Computed values

Formula; Space group; Case; expt.; Theory; Remark; Result
Mg2Zn3S4Se; R3m; (0001)-plane biaxial strain: +4.5%; -; GGA-PBEsol; -; "reciprocal of the direction-averaged inverse hole effective mass 0.500 m₀; strain energy 29.11 meV per atom; mean in-plane stress (negative in compression) 4.713 GPa"
Mo2SSe3; Imm2; +1% biaxial strain in the (010) plane; -; GFN1-xTB (tight binding); doubtful: it relaxed to a cell whose proportions differ from the given one's by over 8%; cell volume per atom 20.0 A^3/atom
RbK5Br6; C2/m; -; -; MACE-MPA-0+D3(BJ) (machine-learned potential); without LO-TO splitting; highest optical phonon frequency at Γ 141 cm⁻¹
GeSiCSn; P3m1; -; -; rev-vdW-DF2; -; density of states within about 0.2 eV of the Fermi energy 0.184 states/eV per atom
CdVO3; Cmcm; starting from the Cmcm structure; -; LDA; -; ΔHf -2.00 eV per atom
anatase-type SnO2; I41/amd; -3% uniaxial strain along [110], other dimensions held; -; GGA-PBEsol; -; "strain energy 9.510 meV per atom; axial stress under uniaxial loading (tensile positive) -7.094 GPa"
Fe3SeO6; R3; -; -; GGA-PBEsol; -; cell volume per atom 10.6 A^3/atom
cubic lithium bismuthide; -; -; -; GGA-PBEsol; without LO-TO splitting; highest optical phonon frequency at Γ 323 cm⁻¹
SbB2P3; P3m1; same cell size and shape as GaB2P3; -; GGA-PBE; -; "average distance from each atom to its closest neighbor 2.003 Å; average distance from the Sb site to its 4 nearest neighbors 2.513 Å"
CdPbSe2; R-3m; same cell size and shape as MgPbSe2; -; GGA-PBEsol; -; "average distance from each atom to its closest neighbor 2.851 Å; average distance from the Cd site to its 6 nearest neighbors 2.801 Å"
ZrTiN2; P4/mmm; -; -; GGA-PBE; -; ΔHf -1.69 eV per atom
Ba2CaOsO6; Fm-3m; -1% biaxial strain in the (111) plane; unstrained Ba2CaOsO6 (Fm-3m): volume 14.60 Å³/atom (diffraction); GGA-PBEsol; not the ground state; cell volume per atom 14.3 A^3/atom
InB2N3; Fmm2; -; -; rev-vdW-DF2; -; electron effective mass 0.41 m₀
ScB7P8; P-6m2; -; -; PBE+D3(BJ); -; "mass per unit volume 2.418 g/cm³; average distance from each atom to its closest neighbor 1.905 Å; lattice constant a 6.703 Å; lattice parameter c 6.503 Å; average distance from the Sc site to its 3 nearest neighbors 2.229 Å"
TiNbC2; R-3m; -; -; PET-OMAD-S (machine-learned potential); -; cell volume per atom 10.5 A^3/atom
GaAlB2N4; Cm; (001)-plane biaxial strain: -1.2%; -; HSE06@PBE; -; calculated VBM–CBM gap 5.29 eV